Q: What does DFT-PBEsol give for Ba3Al3SiGe2 (R32, #155)?
A: The calculated energy gap is 0.0 eV.

Q: What does DFT-PBE give for a thin film exposing the (0001) face of silicon nitride (with a thickness of about 7 Å)?
A: The calculated energy gap is 1.9 eV.

Q: What does PBE0@PBE give for a 2D slab of W2S3Se (C2/m, #12) (2 monolayers)?
A: The calculated energy gap is 2.5 eV.

Q: What does DFT-HSE06 give for scandium oxide (R-3c, #167)?
A: The calculated energy gap is 6.1 eV.
In the lab, Sc2O3 (bixbyite, Ia-3) shows a band gap of 6.3 eV.

Q: What does HSE06@PBE give for a (010)-oriented Ga3PAs2 surface (Imm2, #44) (5.9 Å thick)?
A: The calculated energy gap is 0.9 eV.

Task: estimate the LAK result for a 2D slab of HfSeS (P3m1, #156) (2 monolayers).
Answer: calculated energy gap 1.2 eV

Q: What does DFT-PBE give for a (010)-oriented Cs2ZrPAs surface (Immm, #71) (8.0 Å thick)?
A: The calculated energy gap is 0.0 eV.

Q: What does DFT-r2SCAN give for a (001)-oriented rock-salt potassium chloride surface (Fm-3m, #225) (18.7 Å thick)?
A: The calculated energy gap is 5.8 eV.
In the lab, bulk KCl (NaCl type, Fm-3m) shows a band gap of 8.5 eV.

Task: estimate the DFT-r2SCAN result for SnSi3 (P3m1, #156) (remark: doubtful: the gap is so narrow that the bands may be crossed or inverted).
Answer: calculated energy gap 0.1 eV

Q: What does PBEsol+D3(BJ) give for a sheet of Sn2SSe3 (Pm) (1 layer)?
A: The calculated energy gap is 0.8 eV.

Task: estimate the DFT-PBEsol result for InGa2Al3As6 (Cm).
Answer: calculated energy gap 0.8 eV

Task: estimate the DFT-PBEsol result for a (10-11)-oriented titanium dioxide surface (P3121, #152) (3.9 Å thick).
Answer: calculated energy gap 2.7 eV
Experiment gives bulk TiO2 (anatase, I41/amd) a band gap of 3.2 eV (bulk value).

Q: What does DFT-PBE give for a thin film exposing the (100) face of BaIn4 (approximately 7 Å thick, with Mg on the outermost In sites)?
A: The calculated energy gap is 0.0 eV.

Task: estimate the revPBE result for a (100)-oriented Nb2WMo2 surface (C2/m, #12) (6.5 Å thick).
Answer: calculated energy gap 0.0 eV

Task: estimate the RPBE result for In3Al2GaP3As3 (Cm, #8).
Answer: calculated energy gap 0.7 eV

Q: What does HSE06@PBE give for a (11-20)-oriented Al2PSb surface (P3m1, #156) (18.4 Å thick)?
A: The calculated energy gap is 1.3 eV.

Q: What does DFT-r2SCAN give for a (0001)-oriented hexagonal niobium disilicide surface (17.5 Å thick)?
A: The calculated energy gap is 0.0 eV.
Measurements on bulk NbSi2 (P6222) find a band gap of 0 eV (a metal, no gap).

Task: estimate the RPBE result for the (100) surface of C49 TiSi2 (Cmcm) (3.5 Å film).
Answer: calculated energy gap 0.0 eV
In experiments on bulk TiSi2 (C49, Cmcm), the band gap is 0 eV (metallic, no gap).

Task: estimate the DFT-PBE result for a (11-20)-oriented Y2ScAlN4 surface (R3m, #160) (6.6 Å thick).
Answer: calculated energy gap 1.2 eV

Task: estimate the DFT-PBE result for YHoN2 (P4/mmm, #123).
Answer: calculated energy gap 0.0 eV

Task: estimate the HSE06@PBE result for a (001)-oriented gallium dichloride surface (Pnna, #52) (9.5 Å thick).
Answer: calculated energy gap 4.9 eV

Task: estimate the DFT-PBEsol result for Na4TlF4Br (C2/m, #12).
Answer: calculated energy gap 0.7 eV

Q: What does DFT-HSE06 give for HfTiBr5Cl3 (P1, #1)?
A: The calculated energy gap is 2.8 eV.

Q: What does DFT-HSE06 give for the (111) surface of Sr2FeH6 (Fm-3m) (8.6 Å film) (remark: doubtful)?
A: The calculated energy gap is 2.7 eV.

Task: estimate the PW91 result for GeO2 (P43212).
Answer: calculated energy gap 3.3 eV
Experiment gives GeO2 (rutile, P42/mnm) a band gap of 4.68 eV (10 K, optical absorption).

Q: What does HSE06@PBE give for a (110)-oriented GeSiO4 surface (I41md, #109) (4.3 Å thick)?
A: The calculated energy gap is 5.0 eV.

Task: estimate the HSE06@PBE result for RbK2TaO8 (I-4, #82).
Answer: calculated energy gap 5.6 eV

Task: estimate the PBE+D3(BJ) result for a 2D slab of MoTe4Br (P-1, #2) (1-layer-thick film).
Answer: calculated energy gap 1.0 eV

Task: estimate the DFT-r2SCAN result for Sc2GeHfO7 (Cm, #8).
Answer: calculated energy gap 5.0 eV

Q: What does PBE+D3(BJ) give for a (010)-oriented Al3PAsSb surface (Imm2, #44) (6.2 Å thick)?
A: The calculated energy gap is 0.0 eV.

Q: What does HSE06@PBE give for KLiNb2O6 (R3)?
A: The calculated energy gap is 4.7 eV.

Q: What does revTPSS give for a (001)-oriented lithium aluminate surface (P41212, #92) (11.0 Å thick)?
A: The calculated energy gap is 4.0 eV.